Calculated properties

TeO2(101) on top of ScVO4(110) | r2SCAN+rVV10 | interface separation energy: 0.473 J/m^2 | shortest interfacial contact distance: 2.06 Å | potential step due to the interface dipole: -0.607 eV
P63/mmc GaS(0001) on R-3m NaInSe2(10-11), fit 2 | r2SCAN+rVV10 | interface separation energy: 0.220 J/m^2 | shortest interfacial contact distance: 3.06 Å | potential step due to the interface dipole: 0.0823 eV
junction between ZnO and Mg0.3125Zn0.6875O (substrate: GaN(0001)) | HSE06 + spin-orbit coupling (remark: this method failed a lab check: barrier for holes) | VBO (ZnO − Mg0.3125Zn0.6875O): 0.265 eV
orthorhombic SrBi2Nb2O9 | HSE | calculated band gap: 3.6 eV [lab value: band gap 3.43 eV (powder, UV-visible absorption edge)]
Mg2Ge2AsP3 in #5 | HSE | calculated band gap: 2.0 eV
PbSe(110) on top of cubic CdSe(110) | r2SCAN+rVV10 | interface separation energy: 0.796 J/m^2 | shortest interfacial contact distance: 2.68 Å | potential step due to the interface dipole: -0.486 eV
Al(111) on top of AgGaTe2(110), coincidence cell 2 | r2SCAN+rVV10 (remark: this method failed a lab check: work of separation) | interface separation energy: 0.748 J/m^2
Ti4GeSi7 in I212121, (010) surface | r²SCAN | γ_surf: 1.9 J/m^2
Fm-3m CeO2(110) on P-43m Cu3VS4(110) | r2SCAN+rVV10 | interface separation energy: 0.963 J/m^2 | shortest interfacial contact distance: 1.98 Å | potential step due to the interface dipole: -1.29 eV
P-3m1 PtTe2(0001) on P6/mmm HfB2(11-20) | r2SCAN+rVV10 | interface separation energy: 1.53 J/m^2 | shortest interfacial contact distance: 2.30 Å | interfacial contact potential: 0.0254 eV
BiOBr(001) covered by AgCuS(110), coincidence cell 2 | r2SCAN+rVV10 with HSE06 band edges | VBO (AgCuS − BiOBr): 2.83 eV | CBO (AgCuS − BiOBr): 1.16 eV
WSi2(110) on top of Ni2Ge(101) | r2SCAN+rVV10 | interface separation energy: 3.68 J/m^2 | shortest interfacial contact distance: 2.20 Å | interfacial contact potential: -0.533 eV
SnO2(100) covered by KNdTe2(10-14) | r2SCAN+rVV10 with HSE06 band edges (remark: 4f levels left out) | VBO (KNdTe2 − SnO2): 3.22 eV | CBO (KNdTe2 − SnO2): 1.95 eV
SnO(001) covered by Cu2CdSiTe4(001) | r2SCAN+rVV10 with HSE06 band edges | VBO (Cu2CdSiTe4 − SnO): 0.174 eV | CBO (Cu2CdSiTe4 − SnO): 1.07 eV
ScSi(001)/RbHgF3(110), coincidence cell 2 | r2SCAN+rVV10 with HSE06 band edges (remark: this method failed a lab check: a barrier's change between two metals on one substrate) | electron Schottky barrier: 0.110 eV | hole Schottky barrier: 2.11 eV
MnPtAl in #194 | r²SCAN | incompressibility: 154 GPa